Computed values

With BLYP, we obtain for RhPtAg [No. 10] (superlattice period 1 + 1) a D(E) averaged from about 0.4 eV below to about 0.4 eV above E_F of 1.360 states/eV per atom.

With HSE06+D3(BJ), we obtain for ordered Ta₀.₅Nb₀.₅S₂ [No. 164] (superlattice period 2 + 2) a D(E) averaged from about 0.4 eV below to about 0.4 eV above E_F of 0.560 states/eV per atom.

Measurements on CoFe0.5Al0.5 (Pm-3m) find an ordered moment of 2.68 μB (film, 10 nm, for Fe, 300 K, XMCD sum rules). With r2SCAN meta-GGA, we obtain for full-Heusler Co₂FeAl a D(E) averaged from about 0.4 eV below to about 0.4 eV above E_F of 0.373 states/eV per atom, a spin polarization around the Fermi energy of 0.61 %, a largest local spin magnetic moment μ_spin of 2.949 μ_B and an orbital magnetic moment of the most magnetic element of 0.037 μ_B.

With OFR2, we obtain for Nb6TeS [P-3] (3 + 3 superlattice) a D(E) averaged from about 0.4 eV below to about 0.4 eV above E_F of 0.568 states/eV per atom.

With rev-vdW-DF2, we obtain for ordered TiTa₀.₅Nb₀.₅Bi [No. 99] (superlattice period 1 + 1) (remark: doubtful: the average over energy may be far from the value at the Fermi level itself, and can even change the other way) a D(E) averaged from about 0.4 eV below to about 0.4 eV above E_F of 0.733 states/eV per atom.

With WC, we obtain for BaSrMg6Ag4 [Pmmm] (1 + 1 superlattice) a D(E) averaged from about 0.4 eV below to about 0.4 eV above E_F of 0.544 states/eV per atom.

With GGA-PBEsol, we obtain for Sc₂Ni₈ZnAu [No. 115] (superlattice period 2 + 2) a D(E) averaged from about 0.4 eV below to about 0.4 eV above E_F of 0.914 states/eV per atom.

Calculations on Y₃Sc₃Zn₂N₂ [No. 166] (superlattice period 1 + 1) with DFT-LDA yield a D(E) averaged from about 0.4 eV below to about 0.4 eV above E_F of 0.849 states/eV per atom.

Calculations on Fe₆RuIr [No. 187] (superlattice period 1 + 1) with WC yield a D(E) averaged from about 0.4 eV below to about 0.4 eV above E_F of 1.205 states/eV per atom.

With TM, we obtain for HfRu₂Cu [No. 123] a D(E) averaged from about 0.4 eV below to about 0.4 eV above E_F of 1.024 states/eV per atom.

Calculations on D022 VNi₃ with GGA-PBEsol yield a D(E) averaged from about 0.4 eV below to about 0.4 eV above E_F of 0.819 states/eV per atom.

With GGA-PBEsol, we obtain for WNbSe₂S₂ [No. 187] (superlattice period 2 + 2) a D(E) averaged from about 0.4 eV below to about 0.4 eV above E_F of 0.471 states/eV per atom.